Simulation summary

Formula	Symmetry	System	Method	Remark	Result	experimental value
PtSn3Se8	P-3m1	under biaxial strain of -2% in the (0001) plane	rev-vdW-DF2	-	lattice strain Δd/d0 of the (0001) planes 2.679 %	-
PtMnAs	F-43m	spin-restricted	PBEsol	-	atomic volume 16.2 A^3/atom	-
TaInSr2O6	P4/mmm	-	LDA	doubtful	directionally averaged hole effective mass (harmonic mean) 0.627 m_0	-
AlGaN2	R3m	R3m ordered phase, 25% dissimilar pairs	SevenNet-0+D3(BJ) (machine-learned potential)	-	energy relative to the ordered Pm structure 0.413 meV per atom	-
MoW2S3Se3	Cm	under biaxial strain of +1.5% in the (001) plane	PBE+D3(BJ)	-	atomic volume 19.0 A^3/atom	-
HfTa6SiC4	P-6m2	-	PW91	doubtful: it includes the strain energy of another functional's geometry	ΔHf -0.53 eV/atom	-
GeSi2N4	Pm	-	GFN1-xTB (tight binding)	-	electron band mass 0.89 m_0	-
Pd2TiZrSi4	Pm	under biaxial strain of +1% in the (100) plane	vdW-DF-C09	-	calculated band gap 0.00 eV	-
FeMnBr4	-	2D form, in-plane uniaxial ε = +4%, ⊥ shortest lattice translation	PBE	doubtful: it includes the strain energy of another functional's geometry	strain energy -2.657 meV per atom	-
AlTa6SiC4	P-6m2	-	MACE-MPA-0 (machine-learned potential)	-	lowest zone-center optical phonon frequency (negative if imaginary) 52.49 cm⁻¹	-
Ti6VC2N5	R3m	+0.5% biaxial strain in the (0001) plane	PBE	-	density of states within about 0.4 eV of the Fermi energy 0.393 states/eV per atom	-
AlAuSe2	P3m1	-	PBEsol	-	a-axis length 4.128 Å; c lattice constant 6.699 Å; density ρ 6.415 g cm⁻³; mean nearest-neighbour distance 2.437 Å	-
SnSiO4	Cmmm	at the lattice parameters of SnGeO4	r2SCAN	without LO-TO splitting	ω_max(Γ) 762 cm⁻¹	-
WVSe2Te2	P3m1	at the lattice parameters of NbWSe2Te2	r2SCAN	-	magnetic moment 0.16 μB/atom	-
Al2CdO4	I-4	at 4 GPa	PBE	doubtful	directionally averaged hole effective mass (harmonic mean) 8.632 m_0	-
Cu7InO4	P2/m	-	HSEsol	-	calculated Eg (direct) 1.502 eV	-
MoZrO5	I4mm	-	r2SCAN	doubtful	directionally averaged hole effective mass (harmonic mean) 1.556 m_0	-
YSc2In2N5	R3m	-	MACE-MPA-0 (machine-learned potential)	-	ΔHf -0.98 eV/atom	-
Na2SnMoO6	R-3	-	PBEsol	-	density ρ 5.056 g cm⁻³; mean nearest-neighbour distance 2.012 Å; a-axis length 5.481 Å	-
fcc Co	-	-	PBE	-	density of states within about 0.2 eV of the Fermi energy 1.191 states/eV per atom; average Fermi velocity 3.704 10⁵ m/s; near-EF spin polarization -74.61 %; G_Hill 104.2 GPa; isotropic Young's modulus in the Voigt–Reuss–Hill (VRH) scheme 269.2 GPa; second-order elastic constant C11 297.3 GPa	Young's modulus 199.7 GPa (β (fcc), 298 K), C11 225 GPa (298 K); Co (P63/mmc): shear modulus 76.532 GPa
AlSc4N5	R-3m	-	PBE	-	atomic volume 10.9 A^3/atom	-
Ni2Fe2Mn	I4mm	ε_[001] = -1%, uniaxial	MEAM (force field)	-	strain energy 0.418 meV per atom; axial stress under uniaxial loading (tensile positive) -1.119 GPa	-
PtTiHfSe6	P3m1	-	AM05	doubtful: it includes the strain energy of another functional's geometry	ΔHf -0.92 eV/atom	-
MoAg	Cmme	-	PBEsol	-	ΔHf 0.25 eV/atom	-